| Compound | Symmetry | System | Functional | Remark | Result | expt. |
|---|---|---|---|---|---|---|
| MoIr | No. 65 | - | MACE-MPA-0 (machine-learned potential) | - | V/N 15.2 Å³/atom | MoIr (Pmma): volume = 14.64 Å³/atom (diffraction) |
| InSbS4 | C2/m | - | HSE | - | computed direct band gap 1.573 eV | - |
| B2 NiMn | No. 221 | - | HSE12 | - | DOS within ~0.2 eV of E_F 0.120 states/eV per atom; spin polarization around the Fermi energy 100 %; highest spin moment of any atom 4.097 μB | - |
| Sc3ZnAlIn | No. 139 | - | r²SCAN | - | V/N 20.0 Å³/atom | - |
| FeSi-type RuSi | - | +1% strain applied along the [110] axis | r²SCAN | - | E_strain 1.213 meV/atom; uniaxial stress (+ tensile, − compressive) 2.976 GPa | - |
| Cs2PdF6 | No. 164 | pressure: 20 GPa | r²SCAN | - | V/N 13.6 Å³/atom | Cs2PdF6 (Fm-3m) at ambient pressure: volume = 20.25 Å³/atom (diffraction) |
| BaSrGe4P4 | No. 10 | - | PET-OMAD-S (machine-learned potential) | doubtful: it includes the strain energy of another functional's geometry | heat of formation -0.43 eV atom⁻¹ | - |
| CdZn3S3Te | No. 8 | -1.5% strain applied along the [100] axis | PET-OMAD-S (machine-learned potential) | - | V/N 22.5 Å³/atom | - |
| InGa3P3As | Cm | - | GGA-PBEsol | - | computed direct band gap 0.914 eV | - |
| Cs2Li4Br5Cl | No. 121 | pressure: 1.5 GPa | PET-OMat-S+D3(BJ) (machine-learned potential) | - | V/N 26.4 Å³/atom | - |
| SrMoF6 | R-3 | - | HSE | - | highest spin moment of any atom 1.288 μB | - |
| MgCdSSe | No. 156 | pressure: 6 GPa | PET-OMAD-S (machine-learned potential) | - | direction-averaged lattice contribution to the thermal conductivity at 300 K 1.992 W/(m·K); lattice thermal conductivity perpendicular to the c axis at 300 K 2.151 W/(m·K); c-axis lattice thermal conductivity at 300 K 1.676 W/(m·K); directionally averaged lattice thermal conductivity at 300 K without isotope scattering 2.006 W/(m·K) | - |
| CaTaO3 | No. 161 | - | HSE | - | DOS within ~0.2 eV of E_F 0.253 states/eV per atom | - |
| Ba2CuO2F2 | No. 139 | - | WC | - | DOS within ~0.2 eV of E_F 0.109 states/eV per atom; G_H 40.27 GPa; aggregate Young's modulus Y (VRH) 105.3 GPa; elastic stiffness coefficient c11 177.2 GPa; elastic stiffness coefficient c12 64.69 GPa; elastic stiffness coefficient c13 50.38 GPa | - |
| V4InGaC2 | P-6m2 | - | HSE03 | - | DOS within ~0.2 eV of E_F 0.477 states/eV per atom | - |
| Na4AuIBrCl | P2/m | +1.6% uniaxial strain along [001], other dimensions held | GGA-PBEsol | - | computed band gap E_g 2.33 eV | - |
| Y3PdCu2 | No. 123 | - | r²SCAN | - | lattice parameter a 3.483 Å; lattice constant c 10.40 Å; mass per unit volume 6.583 g/cm³; average nearest-neighbor distance 3.008 Å | - |
| MgHfPtPd | F-43m | - | SevenNet-l3i5 (machine-learned potential) | - | heat of formation -0.92 eV atom⁻¹ | - |
| SnPtS3Se | Cm | +3% uniaxial strain along [001] | r²SCAN+D3(BJ) | - | V/N 22.3 Å³/atom | - |
| SrCaIr2Fe2Si4 | No. 21 | in the SrCaIr2Fe2Ge4 lattice | HSE | - | computed band gap E_g 0.00 eV | - |
| PbH4O2BrCl | No. 8 | - | HSE | - | computed direct band gap 4.961 eV; hole effective mass (harmonic mean over directions) 1.668 m0 | - |
| Ba2SnPbO6 | C2/m | -2% uniaxial strain along [100] | GGA-PBEsol | - | V/N 14.7 Å³/atom | - |
| 1T-PtSe2 | No. 164 | shear strain of +1.5% between the [11-20] and [0001] directions | optB88-vdW | - | DOS within ~0.2 eV of E_F 0.193 states/eV per atom; mean carrier speed at the Fermi energy 3.502 10⁵ m/s; E_strain 0.337 meV/atom; σ_shear 0.318 GPa | - |
| Pb3SeTe2 | No. 71 | - | M06 | - | computed direct band gap 1.385 eV | - |